First-principles data

Rb3CdF6 [P21/c] by r2SCAN -> magnetisation μ<sub>0M</sub> 0.058 T, spin polarization of the density of states at the Fermi level -100 %
cubic Sr<sub>2</sub>Pt<sub>2</sub>O<sub>7</sub> [Fd-3m] by r2SCAN -> magnetisation μ<sub>0M</sub> 0.16 T, spin polarization of the density of states at the Fermi level -77 %
cubic Na<sub>4</sub>AgCu<sub>3</sub>F<sub>12</sub> [Im-3] by r2SCAN+U -> magnetisation μ<sub>0M</sub> 0.093 T, spin polarization of the density of states at the Fermi level 100 %
monoclinic TlCe(CO<sub>3</sub>)<sub>2</sub> [C2/c] by r2SCAN+U -> magnetisation μ<sub>0M</sub> 0.079 T
monoclinic La<sub>8</sub>Ni<sub>2</sub>C [C2/m] by r2SCAN -> magnetisation μ<sub>0M</sub> 0.036 T, spin polarization of the density of states at the Fermi level -1 %
orthorhombic Ba<sub>4</sub>PdIn<sub>3</sub> [Pmm2] by r2SCAN -> magnetisation μ<sub>0M</sub> 0.027 T, spin polarization of the density of states at the Fermi level 12 %
orthorhombic MoMnAs<sub>2</sub> [Pmn2<sub>1</sub>] by r2SCAN -> magnetisation μ<sub>0M</sub> 0.55 T, spin polarization of the density of states at the Fermi level -9 %
hexagonal CaLa<sub>5</sub>Sn<sub>3</sub> [P6<sub>3</sub>/mcm] by r2SCAN -> magnetisation μ<sub>0M</sub> 0.14 T, spin polarization of the density of states at the Fermi level -24 %
tetragonal Ti<sub>4</sub>VAu<sub>3</sub> [P4/mmm] by r2SCAN -> magnetisation μ<sub>0M</sub> 0.083 T, spin polarization of the density of states at the Fermi level -6 %
KNaNbBr6 [P-31c] by r2SCAN+rVV10 -> magnetisation μ<sub>0M</sub> 0.039 T
cubic Fr<sub>4</sub>NaCd<sub>3</sub>F<sub>12</sub> [Im-3m] by r2SCAN -> magnetisation μ<sub>0M</sub> 0.032 T, spin polarization of the density of states at the Fermi level -100 %
tetragonal La<sub>4</sub>YMg [P4/mmm] by r2SCAN -> magnetisation μ<sub>0M</sub> 0.013 T, spin polarization of the density of states at the Fermi level 19 %
tetragonal RaLa<sub>2</sub>Mn<sub>2</sub>O<sub>7</sub> [I4/mmm] by r2SCAN+U -> magnetisation μ<sub>0M</sub> 0.57 T, spin polarization of the density of states at the Fermi level 100 %
wilkmanite (trinickel tetraselenide) [C2/m] by r2SCAN -> magnetisation μ<sub>0M</sub> 0.038 T, spin polarization of the density of states at the Fermi level 41 %
rhombohedral K<sub>6</sub>HfF<sub>12</sub> [R-3] by r2SCAN -> magnetisation μ<sub>0M</sub> 0.064 T, spin polarization of the density of states at the Fermi level -100 %
monoclinic Fe<sub>2</sub>Pt [C2/m] by r2SCAN -> magnetisation μ<sub>0M</sub> 1.86 T, spin polarization of the density of states at the Fermi level -58 %
trigonal LiPbNpBr<sub>6</sub> [P-31c] by r2SCAN+rVV10 -> magnetisation μ<sub>0M</sub> 0.16 T
SrLaTi2O6 [I-42m] by r2SCAN+U -> magnetisation μ<sub>0M</sub> 0.096 T, spin polarization of the density of states at the Fermi level 100 %
Cu2Mn3Ti(PO4)6 [P1] by r2SCAN+U -> magnetisation μ<sub>0M</sub> 0.14 T
trigonal Ta<sub>2</sub>VTe<sub>2</sub>Se<sub>4</sub> [P3m1] by r2SCAN+rVV10 -> magnetisation μ<sub>0M</sub> 0.14 T, spin polarization of the density of states at the Fermi level -51 %
cubic Mn<sub>2</sub>VAl [Fm-3m] by r2SCAN -> magnetisation μ<sub>0M</sub> 0.88 T, spin polarization of the density of states at the Fermi level 12 %; vs observed: saturation moment per atom = 0.485 μB (full Heusler, 5 K, magnetisation)
triclinic RbMnSeCl<sub>6</sub> [P1] by r2SCAN+U+rVV10 -> magnetisation μ<sub>0M</sub> 0.18 T
cubic Yb<sub>3</sub>Ir<sub>4</sub>Ge<sub>13</sub> [Pm-3n] by r2SCAN -> magnetisation μ<sub>0M</sub> 0.013 T, spin polarization of the density of states at the Fermi level -23 %
Ta2Ni3Ge [P63/mmc] by r2SCAN -> magnetisation μ<sub>0M</sub> 0.44 T, spin polarization of the density of states at the Fermi level -3 %